DFT results

With r²SCAN+D4, we obtain for the (11-20) surface of MgZnTe2 (R3m) (8.8 Å film) an E_vac − E_CBM of 3.1 eV. With AM05, we obtain for a (1 0 0)-oriented Cd3SeTe2 surface (I-4m2) (slab thickness = 6.8 Å) an E_vac − E_CBM of 3.6 eV. With HSE06@PBE, we obtain for a 2D sheet of WSSe (R3m) (1-layer slab) (remark: doubtful) an E_vac − E_CBM of 3.6 eV. With DFT (LDA), we obtain for a sheet of 3R-WS2 (R3m) (2 layers) (remark: doubtful) an E_vac − E_CBM of 4.1 eV. Calculations on a (10-10)-oriented indium nitride surface (slab thickness = 6.1 Å) with DFT (LDA) yield an E_vac − E_CBM of 4.9 eV. In the lab, InN (P63mc) shows an electron affinity of 5.8 eV. With DFT-PBE, we obtain for a sheet of alpha-GeSe (Pnma) (2 layers) an E_vac − E_CBM of 3.4 eV. As measured, GeSe (Pnma) has an electron affinity of 4.27 eV (ionisation energy less the band gap). Calculations on the (110) surface of TiO2(B) (C2/m) (10.6 Å film) with DFT (LDA) yield an E_vac − E_CBM of 4.8 eV. Measurements on TiO2 (phase not stated) find an electron affinity of 4.8 eV (single crystal, (110) face, derived from measured work function minus bulk Fermi level depth, UPS and conductivity). With DFT-PBEsol, we obtain for a (1 1 1)-oriented cubic cesium zirconium iodide surface (slab thickness = 6.7 Å) an E_vac − E_CBM of 3.8 eV. Calculations on the (0001) surface of ilmenite-type ZnTiO3 (R-3) (4.6 Å film) with DFT (LDA) yield an E_vac − E_CBM of 3.3 eV. Calculations on a (11-20)-oriented InGaAlAs3 surface (P3m1) (slab thickness = 4.1 Å) with DFT-PBEsol yield an E_vac − E_CBM of 3.7 eV. Calculations on a 2D sheet of Hf3SSe5 (Cm) (1-layer slab) with rev-vdW-DF2 yield an E_vac − E_CBM of 5.1 eV. With DFT-PBEsol, we obtain for a (11-20)-oriented ordered Ga0.5Al0.5N surface (R3m) (slab thickness = 7.8 Å) an E_vac − E_CBM of 3.8 eV.